Computed values

Compound & Space group & System & Method & Remark & Result & expt. \\
\hline
YAg₂Al & Fm3̄m, no. 225 & (110)-oriented surface, 4.8 Å film & r²SCAN & - & density of states within about 0.2 eV of the Fermi level 0.464 states/eV per atom & - \\
RbLiH₂Br₄ & I222, no. 23 & - & PBEsol & - & volume 26.6 Å³/atom & - \\
Ta₂Ru & I4/mmm, no. 139 & (001)-oriented surface, 9.7 Å film & r2SCAN+SOC & - & density of states within about 0.2 eV of the Fermi level 1.242 states/eV per atom & - \\
Ni₂SeTe₂ & P1̄, no. 2 & (001)-oriented surface, 5.0 Å film & r²SCAN & - & calculated band gap 0.00 eV & - \\
lithium peroxide & P4₂/mnm, no. 136 & - & HSE06 & - & calculated widest gap near the Fermi level 5.404 eV; calculated gap between filled and empty levels 5.404 eV & LiO (P63/mmc): optical gap 3.0 eV (powder, 295 K, UV/Vis diffuse reflectance) \\
NbCu₂Zn₃ & P4/mmm, no. 123 & (110)-oriented surface, 8.0 Å film & HSE06 & doubtful: it includes the strain energy of another functional's geometry & surface energy 1.56 J/m2 & - \\
ScZrIn & I4mm, no. 107 & (100)-oriented surface, 6.6 Å film & MACE-MPA-0 (machine-learned potential) & - & surface energy 1.31 J/m2 & - \\
CaScZnGa & F-43m & (110) surface, 4.9 Å film & r2SCAN+SOC & - & density of states within about 0.2 eV of the Fermi level 0.658 states/eV per atom & - \\
Sc₃Ir₂Cu & P4/mmm, no. 123 & neutral scandium-on-iridium antisite, 24-atom cell, from the pure elements & optB88-vdW & doubtful: it includes the strain energy of another functional's geometry & formation energy 3.08 eV & - \\
ScAuGa & P63/mmc & neutral Ga vacancy, 36-atom cell & r2SCAN+D3(BJ)-ATM & - & density of states within about 0.4 eV of the Fermi level 0.488 states/eV per atom & - \\
SrMgPd₅P₂ & P4/mmm, no. 123 & neutral magnesium-on-strontium antisite, 36-atom cell, from the pure elements & PBEsol & - & formation energy 1.32 eV & - \\
PbSnO3 & C2/m & (100) surface, 18.8 Å film & MVS & - & electron affinity 4.31 eV & - \\
NaSrVF6 & P312 & neutral H interstitial, 27-atom cell & r²SCAN & - & largest shift of a host atom 0.381 Å & - \\
Ca₂Pd₆Si & R3̄m, no. 166 & (0001)-oriented surface, 5.0 Å film & HISS & - & work function 4.33 eV & - \\
Sr₂In₃Bi₂ & C2/m, no. 12 & (110)-oriented surface, 9.5 Å film & rVV10 & doubtful: it includes the strain energy of another functional's geometry & surface energy 0.47 J/m2 & - \\
K₂RuCl₄Br₂ & I4/mmm, no. 139 & (100)-oriented surface, 10.4 Å film & r²SCAN & - & net magnetic moment 0.22 μB/atom & - \\